DFT results

PBEsol+DMFT gives trigonal Co3Pd2 [P3m1] a largest lasting moment of a d shell in the paramagnet of 1.565 μB and a largest instantaneous moment of a d shell of 1.876 μB.
PBEsol+SOC predicts that the (010) orthorhombic Mn2HfWO8 surface [Cmmm] (3.5 Å thick) (remark: not the ground state; doubtful: it includes the strain energy of another functional's geometry) has a surface energy of 0.46 J/m2.
r2SCAN predicts that an Al_Ni center (site 1 of 2) in rhombohedral Cs4CdNi3F12 [R-3m] (1 out of 6) has a lattice constant a of 6.237 Å, a lattice constant c of 30.00 Å, a mean distance from the doped site to its 6 nearest neighbours of 1.816 Å and a change in volume per atom of 1.288 %.
Measurements on undoped GaS (beta polytype, hexagonal, P63/mmc) find a band gap of 2.59 eV (77 K). B3PW91 predicts that a Sc_Ga center in 2H-gallium(II) sulfide (1 out of 16) has a calculated widest gap near the Fermi level of 2.592 eV and a calculated gap between filled and empty levels of 2.592 eV.